[PBEsol] ordered Sn₀.₅Ge₀.₂₅Si₀.₂₅N (space group #26): density = 6.216 g/cm³, mean distance to the nearest neighbour = 1.903 Å, lattice constant a = 5.552 Å, lattice constant b = 7.588 Å, lattice constant c = 4.998 Å, mean distance from the Sn site to its 4 nearest neighbours = 2.440 Å
[PBEsol] C15 TiCo₂: density = 7.824 g/cm³, mean distance to the nearest neighbour = 2.450 Å, lattice constant a = 6.553 Å, mean distance from the Ti site to its 16 nearest neighbours = 2.747 Å [expt.: a = 6.692 Å (MgCu2 type (C15))]
[r²SCAN] HfTaC2 (space group P2/m), P4/mmm order: density = 13.59 g/cm³, mean distance to the nearest neighbour = 2.264 Å [expt.: Ta0.5Hf0.5C (alloy, rock salt, Fm-3m): density = 13.6 g/cm³ (X-ray diffraction)]
[PBE] MnFe2Pd9 (space group P4/mmm): density = 10.49 g/cm³, mean distance to the nearest neighbour = 2.737 Å, lattice constant a = 3.900 Å, lattice constant c = 11.70 Å, mean distance from the Pd site to its 12 nearest neighbours = 2.758 Å
[PBE] LiBiHf₂O₆ (space group #123): density = 8.012 g/cm³, mean distance to the nearest neighbour = 2.212 Å, lattice constant a = 4.093 Å, lattice constant c = 8.276 Å, mean distance from the Hf site to its 6 nearest neighbours = 2.065 Å
[PBEsol] PbNiCo₂O₄ (space group #10): density = 8.604 g/cm³, mean distance to the nearest neighbour = 1.935 Å, lattice constant a = 4.836 Å, lattice constant b = 2.900 Å, lattice constant c = 6.356 Å, β of the conventional cell = 104.2 °
[r2SCAN+D3(BJ)] rutile MoO2 (space group P42/mnm): density = 6.221 g/cm³, mean distance to the nearest neighbour = 1.995 Å, lattice constant a = 4.627 Å, lattice constant c = 3.191 Å, shortest distance from Mo to another atom = 1.995 Å [expt.: a = 4.847, c = 2.814 Å (diffraction); MoO2 (monoclinic, P21/c): density = 6.44 g/cm³]
[r²SCAN] ordered Ca₀.₅Sr₀.₅HfO₃ (space group #38): density = 7.246 g/cm³, mean distance to the nearest neighbour = 2.146 Å, lattice constant a = 4.101 Å, lattice constant b = 8.010 Å, lattice constant c = 8.102 Å, mean distance from the Sr site to its 6 nearest neighbours = 2.666 Å
[PBEsol] ordered Mg₀.₂Zn₀.₈S (space group #160): density = 3.730 g/cm³, mean distance to the nearest neighbour = 2.330 Å, lattice constant a = 3.824 Å, lattice constant c = 47.05 Å, mean distance from the Mg site to its 4 nearest neighbours = 2.403 Å
[rev-vdW-DF2] beta-SnS (space group Cmcm): density = 5.190 g/cm³, mean distance to the nearest neighbour = 2.604 Å, lattice constant a = 4.086 Å, lattice constant b = 11.51 Å, lattice constant c = 4.102 Å, mean distance from the S site to its 5 nearest neighbours = 2.847 Å [expt.: SnS (herzenbergite, Pnma): density = 5.197 g/cm³ (calculated from cell, X-ray)]
[PBEsol] ordered In₀.₃₇₅Al₀.₆₂₅N (space group #8): density = 5.041 g/cm³, mean distance to the nearest neighbour = 1.936 Å, lattice constant a = 21.32 Å, lattice constant b = 3.243 Å, lattice constant c = 5.655 Å, β of the conventional cell = 94.96 °
[PBEsol] MgCuTe₂ (space group #156): density = 5.005 g/cm³, mean distance to the nearest neighbour = 2.604 Å, lattice constant a = 4.250 Å, lattice constant c = 21.82 Å, mean distance from the Cu site to its 4 nearest neighbours = 2.557 Å
[PBEsol] nickel, at 4.5 GPa: density = 9.579 g/cm³, mean distance to the nearest neighbour = 2.432 Å, shortest distance from Ni to another atom = 2.432 Å [expt.: Ni (Fm-3m) at ambient pressure: density = 8906 kg/m³ (293 K, 99.9% pure)]
[PBEsol] ordered Al₀.₂Sc₀.₈N (space group #87): density = 4.301 g/cm³, mean distance to the nearest neighbour = 2.155 Å, lattice constant a = 6.947 Å, lattice constant c = 4.429 Å, mean distance from the Al site to its 6 nearest neighbours = 2.157 Å
[PBE] ordered Sc₀.₂₅In₀.₅Ga₀.₂₅N (space group #8): density = 5.711 g/cm³, mean distance to the nearest neighbour = 2.055 Å, lattice constant a = 12.65 Å, lattice constant b = 3.478 Å, lattice constant c = 6.003 Å, β of the conventional cell = 118.2 °
[PBEsol] L12 TaIr₃: density = 21.45 g/cm³, mean distance to the nearest neighbour = 2.747 Å, lattice constant a = 3.885 Å, mean distance from the Ir site to its 12 nearest neighbours = 2.747 Å [expt.: density = 20.6 g/cm³ (approximate), a = 3.889 Å (diffraction)]